compound & symmetry & case & functional & result & lab value \\
\hline
Ca-Ti-Bi compound CaTi$_3$Bi$_4$ & Fmmm & - & DFT-r2SCAN & volume per atom 24.4 Å3/atom & - \\
Ba-Cu-Au compound BaCuAu & P6$_3$/mmc & wavelength: 633, thickness: 10 & r2SCAN, from the optical spectrum & plasma frequency ω$_p$ of the free electrons 4.07 eV & - \\
HfLiON & Pmmn & - & DFT-HSE06 & computed band gap 3.07 eV & - \\
LuPO4 & R-3c & no spin & DFT-r2SCAN & formation energy per atom -3.14 eV per atom & LuPO4 (I41/amd): formation enthalpy = -1956 kJ/mol (powder, 298.15 K, oxide-melt solution calorimetry) \\